r2SCAN+U gives ScVSbO6 in C2/c, No. 15 a ratio of bulk to shear moduli (K/G) of 1.98, a longitudinal elastic wave velocity (vl) of 7.61 km s⁻¹, a transverse sound velocity of 4.18 km s⁻¹, an average sound velocity of 4.66 km s⁻¹, a Debye temperature of 618 K and a minimum lattice thermal conductivity of 1.8 W/m-K.
DFT (r2SCAN) predicts that RbCrUO6(OH)·H2O in P2_1/c, No. 14 has an average volume per atom of 14.5 Å³ per atom. Measurements on RbCrUO6(OH)·H2O (P21/c) find a volume of 14.31 Å³/atom (296 K, diffraction).
DFT (r2SCAN) predicts that Ag2BeSnS4 in I-4, No. 82 has a mean Bader atomic volume of silver of 21.6 Å3, a mean Bader atomic volume of beryllium of 2.0 Å3, a mean Bader atomic volume of tin of 18.2 Å3 and a mean Bader atomic volume of sulfur of 26.6 Å3.
DFT (r2SCAN) predicts that Mg2ZrIn4Sn in I4/mmm has an incompressibility of 63 GPa.